Computed values

According to DFT (r2SCAN), As1 Be1 Ga3 Te4 (space group P1) has a density of 5.39 g/cc, a signed distance to the hull of all other phases (positive above) of 3 meV atom⁻¹ and a cohesive energy of the solid of 3.13 eV atom⁻¹. According to r2SCAN+rVV10, Tl2Cu3Pd2PtO8 (space group C2/c) has a maximal altermagnetic spin-splitting energy of 0.33 eV, an average AM spin splitting of 0.079 eV and an energy gain of the most stable altermagnetic configuration over the lowest non-altermagnetic one of 2.7 meV per magnetic atom. At the DFT (r2SCAN) level, B1 Gd1 O3 (space group Pnma) shows a volume of 16.6 Å3/atom. When B1 Gd1 O3 (P63/mmc) is measured, the volume is 12.60 Å³/atom (diffraction). At the DFT (r2SCAN) level, C2 La1 Li1 N4 (space group P2₁/m) shows a static relative permittivity of 10.4. At the DFT-PBE level, KBaTa2O6 (space group Fm-3m) shows a shear elastic modulus of 108.7 GPa and a Young's modulus of 273 GPa. According to hybrid DFT (HSE06), Ge1 Lu1 O6 Sb1 (space group P312) has a computed direct band gap of 5.56 eV, a density of 7.27 g/cc and a signed distance to the hull of all other phases (positive above) of -18 meV atom⁻¹. At the DFT (r2SCAN) level, Rb3LaF6 (space group P-31c) shows a magnetic moment per atom of 0.00 Bohr magnetons per atom. At the PBEsol+DMFT at 600 K level, rhombohedral CrCl₃ (double counting: following, kelvin: 600) shows a magnetic-ion PDOS normalized to the total DOS at the poorer DMFT gap edge (0 when the gap is absent or determined by a wide band) of 72 % and a DMFT average long-lived local moment per Cr atom of 3.0 μB.